{"formula": "InNbS3", "sg": "P21/m", "case": "-1% biaxial strain in the (100) plane", "xc": "r2SCAN+D3(BJ)", "longest Nb–X distance (X = first-shell neighbor) [Å]": 2.628, "strain along the (100) plane normal [%]": 0.628}
{"formula": "orthorhombic O5Sb2", "sg": "Pbam", "xc": "DFT (r2SCAN)", "volume [Å³/atom]": 12, "experiment": "O5Sb2 (C2/c): volume = 11.37 Å³/atom (diffraction)"}
{"formula": "triclinic Hg3Mg2Si4Sr2Zn", "sg": "P1", "xc": "DFT-PBEsol", "volume [Å³/atom]": 21}
{"formula": "orthorhombic NaO3Sb", "sg": "Cmcm", "case": "-2% uniaxial strain along [010]", "xc": "DFT (r2SCAN)", "electron effective mass [m₀]": 0.44}
{"formula": "monoclinic AsFO", "sg": "Cc", "case": "+1% biaxial strain in the (100) plane", "xc": "HSE06+D3", "a [Å]": 4.620, "b [Å]": 9.950, "lattice parameter c [Å]": 4.636, "crystal density [g/cc]": 3.430, "mean distance to the closest neighbouring atom [Å]": 1.774, "shortest F–neighbor distance in the first coordination shell [Å]": 1.779}
{"formula": "tetragonal BiIn", "sg": "P4/nmm", "xc": "sX-LDA", "calculated energy gap [eV]": 0.0}
{"formula": "orthorhombic AgInSTe", "sg": "I2_12_12_1", "xc": "DFT (LDA)", "volume [Å³/atom]": 27}
{"formula": "Ba4SnGe3O12", "sg": "P1", "case": "-2% biaxial strain in the (001) plane", "xc": "DFT (r2SCAN)", "remark": "doubtful", "hole conductivity effective mass (directional harmonic mean) [m₀]": 3.021}
{"formula": "triclinic C4H12F4O2Se2Sn2", "sg": "P-1", "case": "-1.2% uniaxial strain along [100]", "xc": "r2SCAN+D3(BJ)", "hole conductivity effective mass (directional harmonic mean) [m₀]": 2.360}
{"formula": "cubic CaLi", "sg": "Pm-3m", "xc": "DFT (r2SCAN)", "incompressibility [GPa]": 16}
{"formula": "monoclinic CaI4K2", "sg": "C2/m", "case": "on the lattice of CaTl2I4", "xc": "hybrid DFT (HSE06)", "remark": "doubtful", "electron effective mass [m₀]": 0.64}
{"formula": "rhombohedral Hf2S6V", "sg": "R-3", "case": "at 1 GPa", "xc": "r2SCAN+D3(BJ)", "remark": "doubtful", "density of states N(E) averaged over approximately E_F ± 0.2 eV [states/eV per atom]": 0.359}
{"formula": "rhombohedral Ag5NiSn2", "sg": "R3m", "xc": "hybrid DFT (HSE06)", "E_f [eV atom⁻¹]": 0.0}
{"formula": "cubic CdLi2Si", "sg": "Fm-3m", "xc": "DFT (LDA)", "remark": "without LO-TO splitting", "highest Γ-point phonon frequency [cm⁻¹]": 391}
{"formula": "monoclinic Ge3Mg2S6Zn", "sg": "P2/m", "case": "at 9 GPa", "xc": "DFT-PBEsol", "density of states N(E) averaged over approximately E_F ± 0.4 eV [states/eV per atom]": 0.068}
{"formula": "monoclinic CN2Na2", "sg": "C2/m", "case": "+2% biaxial strain in the (001) plane", "xc": "DFT-PBEsol", "volume [Å³/atom]": 13}
{"formula": "Ca3Ag2Ga", "sg": "P4/mmm", "xc": "revTPSS", "calculated energy gap [eV]": 0.0}
{"formula": "monoclinic LuSe4Ta", "sg": "P2/c", "xc": "WC", "calculated energy gap [eV]": 0.5}
{"formula": "hexagonal CuGdIn", "sg": "P-62m", "xc": "DFT-PBEsol", "volume [Å³/atom]": 21}
{"formula": "In3Al4P4As3", "sg": "R3m", "case": "at 3 GPa", "xc": "hybrid DFT (HSE06)", "volume [Å³/atom]": 23}
{"formula": "rhombohedral Bi2NaO6Sc", "sg": "R3", "xc": "hybrid DFT (HSE06)", "calculated direct band gap [eV]": 1.917}
{"formula": "NiAl3", "sg": "Pmmm", "xc": "DFT (r2SCAN)", "a [Å]": 2.783, "b [Å]": 3.628, "lattice parameter c [Å]": 5.445, "crystal density [g/cc]": 4.217, "mean distance to the closest neighbouring atom [Å]": 2.609, "shortest Ni–neighbor distance in the first coordination shell [Å]": 2.619, "experiment": "NiAl3 (Pnma): density = 4 g/cm³"}
{"formula": "tetragonal HgP4Si2Zn", "sg": "I-4", "xc": "DFT (LDA)", "hole conductivity effective mass (directional harmonic mean) [m₀]": 0.269}
{"formula": "PtGeO", "sg": "Pca21", "xc": "DFT-PBEsol", "E_f [eV atom⁻¹]": -0.9}
{"formula": "SbNbO4", "sg": "Cmc21", "xc": "DFT (r2SCAN)", "E_f [eV atom⁻¹]": -2.3}
{"formula": "Ni2CoCuIn2", "sg": "P3m1", "xc": "DFT-PBEsol", "volume [Å³/atom]": 13}
{"formula": "tetragonal AuCr2Ni", "sg": "P4/mmm", "case": "-1.2% uniaxial strain along [110]", "xc": "hybrid DFT (HSE06)", "remark": "doubtful", "elastic strain energy [meV atom⁻¹]": 0.462, "stress along the uniaxial loading direction (positive for tension) [GPa]": -0.973}
{"formula": "orthorhombic Au2V", "sg": "Cmcm", "xc": "DFT-PBEsol", "maximum site-projected spin moment [μB]": 1.859}
{"formula": "tetragonal AsAuCa", "sg": "P4/nmm", "xc": "r2SCAN+D3(BJ)", "remark": "doubtful: it includes the strain energy of another functional's geometry", "energy per atom referenced to the P-6m2 structure [meV atom⁻¹]": 140.7}
{"formula": "Te2Se", "sg": "R3m", "case": "at 0.5 GPa", "xc": "EV93", "calculated energy gap [eV]": 0.6}
{"formula": "hexagonal Ti5W", "sg": "P6/mmm", "xc": "EAM (force field)", "remark": "without LO-TO splitting", "highest Γ-point phonon frequency [cm⁻¹]": 303}
{"formula": "cubic PtSSb", "sg": "P2_13", "case": "at 6 GPa", "xc": "LAK", "volume [Å³/atom]": 20}